Simulation summary

formula, space group, system, measured, theory, remark, ionization potential [eV]
indium antimonide-I(110) surface, -, t_film = 7.0 Å, "ionisation energy 4.77 eV (single crystal, (110) face, 300 K, p-type, 5e14 cm-3, photoelectric emission)", PBE, -, 4.59
BAlSb2(11-20) surface, "R3m, No. 160", t_film = 8.1 Å, -, LDA, -, 4.93
monoclinic aluminum niobate(100) surface, "C2/m, No. 12", t_film = 11.6 Å, -, HSE06@PBE, -, 8.95
CdZnSeTe(11-20) surface, "P3m1, No. 156", t_film = 8.7 Å, -, HSE06@PBE, -, 6.11
zinc-blende InP, F-43m, "(110) surface, 12.5 Å film", "ionisation energy 5.68 eV (single crystal, (110) face, photoelectric threshold)", PBEsol, -, 5.19
HfZrO4 (HZO), "Pc, No. 7", "(010) face, t_film = 5.2 Å", -, PBE0@PBE, -, 8.92
rutile titanium dioxide(100) surface, -, t_film = 9.2 Å, TiO2 (P42/mnm): ionisation energy 8 eV ((110) face), PBEsol, -, 7.70
GaSc2N3(10-10) surface, "P-3m1, No. 164", t_film = 10.9 Å, -, PBE, -, 4.33
Ga2SeS, "P3m1, No. 156", "two-dimensional (2D) nanosheet, 1L nanosheet", -, revPBE+D3, doubtful, 6.04
MgCd2ZnS4(11-20) surface, "P3m1, No. 156", t_film = 10.0 Å, -, PW91, -, 6.07
silicon-I(110) surface, -, "d_slab = 9.7 Å, hydrogen termination", -, HSE06, -, 5.13
Hf4Se3S5, "Cm, No. 8", "two-dimensional (2D) nanosheet, 1L nanosheet", -, LDA, -, 6.09
GaAlO3(11-20) surface, "R3c, No. 161", t_film = 7.3 Å, -, PBEsol, -, 7.08
corundum-type gallium oxide(0001) surface, -, t_film = 4.5 Å, -, LDA, -, 6.54
Ba2LaTaO6(010) surface, "C2/m, No. 12", t_film = 12.1 Å, -, PBEsol, -, 4.99
In2S3 (indium sulfide), "R-3c, No. 167", "(10-11) face, t_film = 5.5 Å", -, WC, -, 6.00
SnSiO4(010) surface, "Cmmm, No. 65", t_film = 16.1 Å, -, rev-vdW-DF2, -, 7.34
SnSiGe2(11-20) surface, "P3m1, No. 156", "d_slab = 6.2 Å, hydrogen termination", -, PBE, -, 5.08
Mg2SSe(11-20) surface, "R3m, No. 160", t_film = 6.2 Å, -, PBE, -, 5.93
BiSbSe3, R3m, "sheet, 1 layer", -, PBE+D3(BJ), doubtful, 5.65
InGa5Te6, "Cm, No. 8", "two-dimensional (2D) nanosheet, 1L nanosheet", -, PBE0@PBE, -, 6.03
diamond-cubic Ge, Fd-3m, "(001) surface, 5.7 Å film, hydrogen-capped", -, r2SCAN, -, 5.27
Zn2SSe(010) surface, "Pmc2_1, No. 26", t_film = 20.5 Å, -, LDA, -, 5.99
B3As2Sb(100) surface, "Imm2, No. 44", t_film = 6.9 Å, -, LDA, -, 5.34